[hybrid DFT (HSE06)] triclinic Li₃CaNbO₅ (P1, No. 1): theoretical electronic band gap = 5.05 eV
[DFT (PBEsol)] SrRu4As12 (Im-3): fully quasi-harmonic average linear thermal expansivity at room temperature using the PBEsol functional = 9.0 ×10⁻⁶ K⁻¹, degree of compensation of positive thermal expansion by NTE modes at room temperature, calculated with PBEsol = 0.0 %
[r2SCAN+rVV10] trigonal GaAlSb₂ (P3m1, No. 156): density = 4.90 g/cc, E_hull (compound itself excluded from the hull) = 13 meV atom⁻¹, cohesive energy of the solid = 3.30 eV atom⁻¹
[r2SCAN+rVV10] monoclinic WMoO₆ (P2₁, No. 4) (remark: without LO-TO splitting): maximum zone-center phonon frequency (no LO-TO splitting) = 1051 1/cm
[DFT (PBE)] trigonal Y₂AgI₂ (P3̄m1, No. 164): E_f = -0.85 eV atom⁻¹
[DFT (r2SCAN)] LiGe2O3(OH)3 (Cm): net spin moment = 0.00 μB per atom
[DD-RSH-CAM with spin-orbit coupling] orthorhombic CsInSBr₂ (Cmce, No. 64): theoretical excess of the smallest direct bandgap over the fundamental bandgap at the DD-RSH-CAM level = 0.06 eV
[hybrid DFT (HSE06)] tetragonal Ba₂ZrN₂Cl₂ (I4/mmm, No. 139): theoretical direct gap Eg^dir = 1.99 eV
[DFT (r2SCAN)] hexagonal PdPt (P6₃/mmc, No. 194): volume = 15.1 Å^3/atom
[DFT (r2SCAN)] hexagonal Rh₃Sn₂Ge (P6̄2m, No. 189): net spin moment = 0.00 μB per atom
[self-consistent phonons (a learned potential corrected by r2SCAN+rVV10, on DFT's structure as the potential relaxed it when warm)] rhombohedral RbIrTe₂ (R3̄m, No. 166), temperature: 300: minimum static SCPH frequency in the supercell at room temperature with a machine-learned potential corrected to r2SCAN = 26 1/cm, static frequency of the softest cell-doubling mode at room temperature (SCPH, r2SCAN-corrected potential) = 26 1/cm, static ω(Γ) of the lowest optical branch at room temperature (SCPH, ML potential corrected to r2SCAN) = 64 1/cm, static frequency of the lowest zone-center optical phonon, if polar, at room temperature (SCPH, r2SCAN-corrected potential) = 64 1/cm, anharmonicity measure σ at room temperature from SCPH with an r2SCAN+rVV10-corrected potential = 0.19, V(300 K) from SCPH with an ML potential corrected to r²SCAN = 29.22 Å^3/atom
[DFT (r2SCAN)] cubic thallium chloride (Pm3̄m, No. 221): static relative permittivity = 61.2; vs experiment: static permittivity = 31.9 (dielectric measurement at 2 MHz)
[DFT (PBEsol)] orthorhombic PbLaLuS₄ (Pnma, No. 62): net spin moment = 0.00 μB per atom
[DFT (r2SCAN)] orthorhombic indium monotelluride (Cmc2₁, No. 36): volume = 37.9 Å^3/atom; vs experiment: InTe (Fm-3m): volume = 29.22 Å³/atom (diffraction)
[hybrid DFT (HSE06)] rock-salt gallium nitride: theoretical direct gap Eg^dir = 4.23 eV, density = 7.46 g/cc, E_hull (compound itself excluded from the hull) = 476 meV atom⁻¹; vs experiment: GaN (hexagonal, P63mc): band gap = 3.4 eV; GaN (wurtzite, P63mc): density = 6.15 g/cm³ (300 K)
[PBEsol, at 300 K with vibrations] La3VSb5 (P63/mcm): finite-temperature volume V at room temperature (DFT-PBEsol, vibrations included) = 26.69 Å^3/atom
[r2SCAN, of the electrons alone, at long wavelengths] tetragonal KAlSiO₄ (I4̄, No. 82): optical refractive index = 1.511, birefringence = 0.003; vs experiment: KAlSiO4 (kaliophilite): size of the birefringence = 0.005 (single crystal, at 589 nm); KAlSiO4 (kalsilite, P63): refractive index = 1.542 (at 589 nm)
[vdW-DF-cx] monoclinic Sb₂OSe₂ (C2, No. 5): E_f = -0.46 eV atom⁻¹
[DFT (PBEsol)] rhombohedral Rb₂Sr(TeO₃)₂ (R3̄, No. 148): E_f = -1.71 eV atom⁻¹
[PBEsol, harmonic] Be2PdS3 (P-4m2): lowest Γ-point optical phonon frequency (PBEsol, negative if imaginary) = 61 1/cm, ω_max(Γ) (PBEsol, no NAC) = 654 1/cm, lowest cell-doubling zone-boundary phonon frequency from PBEsol (imaginary frequencies given as negative) = 24 1/cm, most negative phonon frequency (PBEsol, 0 if no imaginary modes) = 0 1/cm, ω_max (PBEsol phonons) = 657 1/cm, average phonon frequency (PBEsol) = 350 1/cm
[DFT (r2SCAN)] NaAgF4 (C2/m): net spin moment = 0.00 μB per atom
[r2SCAN, from the optical spectrum] Mg2Au2Al (I4mm): Drude plasma energy ħω_p = 6.91 eV
[the Bethe-Salpeter equation (on r2SCAN's bands)] rhombohedral Bi₆MoO₁₂ (R3̄, No. 148), gap: HSE06: S1 exciton binding energy (BSE) = 0.323 eV, energy offset ΔE of the lowest optically bright exciton from the lowest singlet state = 101 meV, total oscillator strength per unit volume of the lowest-energy bright exciton = 0.32 per nm³, polarization-maximized oscillator strength of the lowest bright excitonic transition = 0.5 per nm³
[the study of doping limits (r2SCAN+rVV10, against HSE06's band edges)] rhombohedral SnGeO₃ (R3̄, No. 148): p-type Fermi level limit above Ev = -0.23 eV, n-type pinning energy below the CBM = 0.32 eV
[G0W0 with spin-orbit coupling] rhombohedral Si₄Se₃ (R3̄, No. 148): theoretical electronic band gap = 2.08 eV
[DFT (r2SCAN)] hexagonal Y₃Sc₃ReTe₂ (P6̄2m, No. 189): net spin moment = 0.00 μB per atom
[a learned potential, at 300 K with vibrations, on a structure that the potential relaxed and DFT didn't] Li4ZnP2 (R-3m): volume at room temperature from a machine-learned potential including vibrational effects = 14.51 Å^3/atom
[DFT (r2SCAN)] Na5As2H (I41md): E_f = -0.47 eV atom⁻¹
[r2SCAN, of the electrons alone, at long wavelengths] Rb2AuICl6 (Cmmm): birefringence = 0.453, optical refractive index = 1.746
[an independent-particle absorption spectrum (r2SCAN+rVV10, shifted to HSE06's gap)] monoclinic NaBaCuO₃ (P2/m, No. 10): Δn(589 nm) = 0.706, refractive index at 589 nm = 2.23, theoretical blueshift of the optical absorption onset from the electronic band gap = 0.07 eV
[DFT (r2SCAN)] trigonal Ba₃Ir₂H₁₂ (P3̄m1, No. 164): volume = 13.6 Å^3/atom
[hybrid DFT (HSE06)] hexagonal aluminum phosphite (P6₃/m, No. 176): theoretical direct gap Eg^dir = 8.37 eV